First-principles data

[PBE+SOC] CuAu-ordered Ga2PAs (P-4m2, no. 115), biaxial ε∥ = +1%, (001) plane: computed electronic band gap = 0.7 eV; vs experiment: unstrained Ga2PAs (alloy, F-43m): band gap 2.0 eV (300 K)
[DFT-PBE] AlGa5P6 (P3m1, no. 156), biaxial ε∥ = +1%, (0001) plane: lowest q = 0 optical phonon frequency ν_opt (minus sign if imaginary) = 49.17 cm-1
[HSE06@PBE] ZrHfGe2O8 (I-4, no. 82), biaxial ε∥ = -2%, (001) plane: computed electronic band gap = 6.1 eV
[DFT-PBEsol] NbMoCN (P3m1) (remark: doubtful: it includes the strain energy of another functional's geometry): formation energy per atom = -0.7 eV atom⁻¹
[PBE+U] CaPrMn4O7 (C2): cell volume per atom = 15 Å³/atom
[HSE06@PBE] Ga2Al7P3As6 (Cm, no. 8), [100] axis strained uniaxially by -4.5%: computed electronic band gap = 1.5 eV
[r²SCAN+rVV10] GaIn3Se2S2 (P3m1, no. 156), biaxial ε∥ = -3%, (0001) plane: E_strain = 16.73 meV atom⁻¹, mean biaxial stress (tension positive) = -3.457 GPa
[DFT-PBE] Fe3Mn (C2/m, no. 12), [001] axis strained uniaxially by +3%: D(E) averaged from about 0.4 eV below to about 0.4 eV above EF = 1.188 states/eV per atom, max. atomic spin moment ms = 1.971 μ_B, σ (uniaxial, tension positive) = 12.07 GPa
[DFT (LDA)] L10 NiFe (P4/mmm, no. 123): magnetic moment per atom = 1.5 μB per atom; vs experiment: Fe0.5Ni0.5 (alloy, Fm-3m): saturation moment per atom 1.65 μB (magnetisation)
[PET-OMAD-S (machine-learned potential)] MoNbTe4, ultrathin sheet: average in-plane Young's modulus of the sheet = 52.77 N/m
[DFT-PBEsol] tantala (Pbam, no. 55): energy relative to the I4/mmm phase = -55.47 meV atom⁻¹
[rev-vdW-DF2] Al2NP (P-6m2, no. 187): cell volume per atom = 17 Å³/atom